Compound; Space group; Method; V/N [A^3/atom]; observed
MgGeTeO6; P-31c; r2SCAN+rVV10; 10.7; -
rhombohedral bismuth(III) telluride; -; r2SCAN+U+rVV10; 35.1; volume = 33.87 Å³/atom (diffraction)
Ca3Mg7Sn4 intermetallic; C2/m; r2SCAN; 25.8; -
orthorhombic YF3; Pnma; r2SCAN0; 11.8; volume = 11.96 Å³/atom (diffraction)